orthorhombic Hf3 N2 O3 in Cmc21, neutral N_i defect, cell size N_atoms = 32; AM05 (remark: doubtful); calculated widest gap in the density of states around EF: 1.671 eV
monoclinic ordered Sn0.25Ge0.75Te in Pm, neutral Sn_Te defect (site 4 of 4), cell size N_atoms = 32; HSE06 hybrid DFT; calculated widest gap in the density of states around EF: 0.301 eV; calculated gap between the highest occupied and lowest unoccupied levels: 0.000 eV
tetragonal Bi1 Co2 Ga1 Nb2 in I-42d, neutral Bi_Ga defect, cell size N_atoms = 24; r2SCAN meta-GGA; calculated widest gap in the density of states around EF: 1.073 eV; calculated gap between the highest occupied and lowest unoccupied levels: 0.000 eV
tetragonal Ag1 Al1 Si1 Te4 in I-4; DFT-LDA; calculated widest gap in the density of states around EF: 1.199 eV; calculated gap between the highest occupied and lowest unoccupied levels: 1.199 eV
tetragonal Al3 As2 Ga1 P2 in P-4m2; r²SCAN0; calculated widest gap in the density of states around EF: 2.997 eV; calculated gap between the highest occupied and lowest unoccupied levels: 2.997 eV
chalcopyrite cadmium silicon diarsenide, S_As defect, 1-in-16 replacement; HSE06 hybrid DFT (remark: doubtful: a missing or small moment may come from starting with too little spin, or none); calculated widest gap in the density of states around EF: 1.101 eV; calculated gap between the highest occupied and lowest unoccupied levels: 0.000 eV [measured: CdSiAs2 (chalcopyrite, I-42d): band gap 1.52 eV (300 K, direct, undoped)]
monoclinic Mo1 Se7 Te1 W3 in Pm, S_Se defect (site 5 of 7), 1-in-28 replacement; DD-r²SCANH; calculated widest gap in the density of states around EF: 1.326 eV; calculated gap between the highest occupied and lowest unoccupied levels: 1.326 eV
monoclinic Ca1 Cl6 Cs1 Mn1 in C2; HISS; calculated widest gap in the density of states around EF: 2.613 eV; calculated gap between the highest occupied and lowest unoccupied levels: 2.539 eV; maximum spin magnetic moment on a single atom: 3.902 Bohr magnetons
ScGa2AlN4 in Amm2, neutral Al vacancy, 32-atom cell; HSE06 hybrid DFT (remark: doubtful: the moment doesn't fit the electron count, so bands are partly filled on this k-mesh); calculated widest gap in the density of states around EF: 1.348 eV; calculated gap between the highest occupied and lowest unoccupied levels: 0.000 eV; cell spin magnetic moment: 2 Bohr magnetons; maximum spin magnetic moment on a single atom: 0.678 Bohr magnetons
tetragonal Al2 Cu1 Li1 Se4 in I-42m; vdW-DF2; calculated widest gap in the density of states around EF: 1.398 eV; calculated gap between the highest occupied and lowest unoccupied levels: 1.398 eV
Mg2Cd3HgTe6 in P3m1, Al substituting for Hg, 1 in 4; HSE06 hybrid DFT; calculated widest gap in the density of states around EF: 1.018 eV; calculated gap between the highest occupied and lowest unoccupied levels: 0.000 eV
orthorhombic As1 Ca1 Pt1 in Pmc21, Ba_Ca defect (next to 4 As and 6 Pt), 1-in-8 replacement; HSE12+SOC; calculated widest gap in the density of states around EF: 0.358 eV; calculated gap between the highest occupied and lowest unoccupied levels: 0.358 eV [measured: undoped As1 Ca1 Pt1 (I41md): band gap 0 eV (a metal, no gap)]
orthorhombic Au4 S3 Tl2 in Pmmn; DFT-LDA; calculated widest gap in the density of states around EF: 0.998 eV; calculated gap between the highest occupied and lowest unoccupied levels: 0.998 eV [measured: Au4 S3 Tl2 (phase not stated): band gap 1.63 eV (direct)]
tetragonal ordered Cd0.5Zn0.5I2 in P-4m2, neutral Va_Zn defect, cell size N_atoms = 24; HSE06+D3(BJ); calculated widest gap in the density of states around EF: 1.630 eV; calculated gap between the highest occupied and lowest unoccupied levels: 1.440 eV
chalcopyrite copper gallium disulfide, Au_Ga defect, 25% Au-doped; HSE06 hybrid DFT; calculated widest gap in the density of states around EF: 1.474 eV; calculated gap between the highest occupied and lowest unoccupied levels: 0.000 eV [measured: undoped CuGaS2 (chalcopyrite, I-42d): band gap 2.43 eV (direct)]
wurtzite boron monophosphide, Pd_B defect, 1-in-36 replacement; r2SCAN meta-GGA; calculated widest gap in the density of states around EF: 0.262 eV; calculated gap between the highest occupied and lowest unoccupied levels: 0.000 eV [measured: undoped BP (F-43m): band gap 2.0 eV (300 K)]
rhombohedral sodium niobium oxide (NaNbO3) in R3c, Cd_Na defect, 1-in-8 replacement; GGA-PBEsol; calculated widest gap in the density of states around EF: 2.257 eV; calculated gap between the highest occupied and lowest unoccupied levels: 0.000 eV [measured: undoped NaNbO3 (Pbcm): band gap 3.28 eV (approximate)]
monoclinic Mg1 O8 Ta2 Ti1 in C2, neutral Va_O defect (next to 1 Ta and 1 Ti), cell size N_atoms = 24; DD-r²SCANH; calculated widest gap in the density of states around EF: 2.941 eV; calculated gap between the highest occupied and lowest unoccupied levels: 1.771 eV
InGaSSe in C2/m; HSE06+D3(BJ); calculated widest gap in the density of states around EF: 1.814 eV; calculated gap between the highest occupied and lowest unoccupied levels: 1.814 eV
tetragonal ordered Sr0.75Ca0.25S in P4/mmm; r²SCAN+D4; calculated widest gap in the density of states around EF: 2.864 eV; calculated gap between the highest occupied and lowest unoccupied levels: 2.864 eV
hexagonal Al1 Ba3 N3 in P63/m, neutral Va_Al defect, cell size N_atoms = 42; HSE06 hybrid DFT; calculated widest gap in the density of states around EF: 1.128 eV; calculated gap between the highest occupied and lowest unoccupied levels: 1.128 eV; cell spin magnetic moment: 3 Bohr magnetons; maximum spin magnetic moment on a single atom: 0.831 Bohr magnetons
rhombohedral lead metastannate (PbSnO3) in R-3; HSE06 hybrid DFT; calculated widest gap in the density of states around EF: 4.304 eV; calculated gap between the highest occupied and lowest unoccupied levels: 4.304 eV [measured: PbSnO3 (Fd-3m): band gap 2.8 eV (powder, UV-vis diffuse reflectance)]
orthorhombic K3 Nb1 O9 Ta2 in Cmmm; optB88-vdW; calculated widest gap in the density of states around EF: 1.804 eV; calculated gap between the highest occupied and lowest unoccupied levels: 1.804 eV
Ca2Mn2O2SSe in P1, Cu substituting for Mn (9-fold site), 1 in 8; DD-RSH-CAM (remark: doubtful); calculated widest gap in the density of states around EF: 3.196 eV
double perovskite strontium aluminum tantalate, Hf_Sr defect, 1-in-8 replacement; GW (G0W0@HSE06); calculated widest gap in the density of states around EF: 3.231 eV; calculated gap between the highest occupied and lowest unoccupied levels: 2.564 eV
trigonal Hf1 N2 Zn1 in P3m1, C_N defect (6-fold site), 1-in-18 replacement; DD-RSH-CAM (remark: doubtful: the run may have ended in a false, metastable or unconverged electronic or spin state); calculated widest gap in the density of states around EF: 2.938 eV; calculated gap between the highest occupied and lowest unoccupied levels: 0.000 eV; cell spin magnetic moment: 0.500 Bohr magnetons; maximum spin magnetic moment on a single atom: 0.135 Bohr magnetons
monoclinic Na2 Sb1 Sc1 Te4 in P2/m, Pb_Sb defect, 1-in-4 replacement; HSE06 hybrid DFT; calculated widest gap in the density of states around EF: 1.456 eV; calculated gap between the highest occupied and lowest unoccupied levels: 0.000 eV
orthorhombic Cd3 Mg1 Se2 Te2 in Cmm2, Bi_Te defect, 1-in-8 replacement; HSE06 hybrid DFT (remark: doubtful); calculated widest gap in the density of states around EF: 0.652 eV
orthorhombic Cu2 Hg1 Se4 Si1 in Pmn21; HSEsol; calculated widest gap in the density of states around EF: 1.103 eV; calculated gap between the highest occupied and lowest unoccupied levels: 1.103 eV
tetragonal ordered Mg0.5Hg0.5S in I-42d; DFT-LDA; calculated widest gap in the density of states around EF: 1.113 eV; calculated gap between the highest occupied and lowest unoccupied levels: 1.113 eV
orthorhombic Ag3 P1 Te4 in Pmn21; optB86b-vdW; calculated widest gap in the density of states around EF: 0.313 eV; calculated gap between the highest occupied and lowest unoccupied levels: 0.112 eV
rhombohedral Ba4 O6 Pt1 in R-3c, neutral Ba_i defect, cell size N_atoms = 44; DD-r²SCANH; calculated widest gap in the density of states around EF: 3.301 eV; calculated gap between the highest occupied and lowest unoccupied levels: 3.301 eV; cell spin magnetic moment: 2 Bohr magnetons; maximum spin magnetic moment on a single atom: 0.511 Bohr magnetons